DFT results

r²SCAN run on Ru3MoZr2Si3 (Amm2), uniaxially strained by -2% along [100] finished: length of lattice vector a = 3.646 Å, unit-cell parameter b = 11.07 Å, unit-cell parameter c = 6.744 Å, D_calc = 8.123 g cm⁻³, ⟨dNN⟩ = 2.527 Å, shortest Si nearest-neighbour distance = 2.377 Å
r²SCAN run on SnGe2Si3N8 (Pm), at 5 GPa finished: length of lattice vector a = 7.746 Å, unit-cell parameter b = 3.022 Å, unit-cell parameter c = 7.878 Å, D_calc = 4.699 g cm⁻³, ⟨dNN⟩ = 1.763 Å, shortest Si nearest-neighbour distance = 1.713 Å
GGA-PBEsol run on TiZrHfGeO8 (I-4), uniaxially strained by -1.5% along [001] finished: length of lattice vector a = 4.924 Å, unit-cell parameter c = 10.27 Å, D_calc = 6.912 g cm⁻³, ⟨dNN⟩ = 1.875 Å, shortest Ti nearest-neighbour distance = 1.857 Å, maximum distance from Ti to its first-shell neighbors = 1.857 Å
GGA-PBEsol run on lanarkite-type MoPb2O5 finished: length of lattice vector a = 14.13 Å, unit-cell parameter b = 5.778 Å, unit-cell parameter c = 7.297 Å, D_calc = 7.151 g cm⁻³, ⟨dNN⟩ = 1.971 Å, β angle of the conventional unit cell = 113.0 degrees [expt.: a = 14.222, b = 5.785, c = 7.326 Å (single crystal, single-crystal X-ray diffraction, on the paper's own axes), density = 7.1 g/cm³ (single crystal)]